Computed values

| crystal | symmetry | case | theory | remark | highest optical phonon frequency at Γ [cm⁻¹] | lab value |
|---|---|---|---|---|---|---|
| Sr2HFCl2 | P-4m2 | - | HSE12 | without LO-TO splitting | 909 | - |
| niobium disulphide | R-3m | -1.5% biaxial strain in (0001), no Poisson relaxation | GFN1-xTB (tight binding) | without LO-TO splitting | 368 | unstrained NbS2 (3-layer polytype, R3m): highest zone-centre phonon 450 cm⁻¹ (Raman spectroscopy) |
| Ti4C3Si | Pmm2 | - | SevenNet-l3i5 (machine-learned potential) | doubtful: it relaxed to a cell whose proportions differ from the given one's by over 8%; without LO-TO splitting | 669 | - |
| HfCrSi2C4 | P3m1 | - | r²SCAN | without LO-TO splitting | 798 | - |
| In4AlPAs4 | Imm2 | at 3 GPa | HSE06 | without LO-TO splitting | 371 | - |
| Ba2IrZnO6 | Fm-3m | - | PBEsol | not the ground state; without LO-TO splitting | 729 | - |
| Zr2Se | P6_3/mmc | biaxially strained by +1.5% in the (11-20) plane | PET-MAD-S 1.6 (machine-learned potential) | without LO-TO splitting | 221 | - |
| Ge6SSeTe4 | P3m1 | - | rVV10 | without LO-TO splitting | 215 | - |
| BeMg4Se5 | I-4 | - | MACE-MPA-0 (machine-learned potential) | without LO-TO splitting | 439 | - |
| SrCaPt2Ga | Imm2 | biaxially strained by -0.5% in the (010) plane | SevenNet-0 (machine-learned potential) | without LO-TO splitting | 174 | - |
| Pt2Ni2GeSi | P4mm | - | PET-OMat-S (machine-learned potential) | without LO-TO splitting | 427 | - |
| WMoRu4Ir2 | Amm2 | - | PET-OMAD-S (machine-learned potential) | without LO-TO splitting | 245 | - |